First-principles data

crystal & symmetry & method & result & measured \\
\hline
Sr-Ni-Al compound SrNi2Al & R-3m, no. 166 & PET-OMat-S (machine-learned potential) & softest optical mode frequency at q = 0 (negative if unstable) 77.67 cm-1 & - \\
CsCa4P2As & P4/mmm & HSE06 & conduction-band effective mass 0.37 m₀ & - \\
Zr3VIn2C2 (zirconium vanadium indium carbide) & P3m1, no. 156 & LDA (VWN) & calculated bandgap energy 0.00 eV & - \\
cristobalite-type germania & P41212, no. 92 & r²SCAN50+SOC & cell volume per atom 15.0 A^3/atom & GeO2 (P42/mnm): volume = 9.22 Å³/atom (diffraction) \\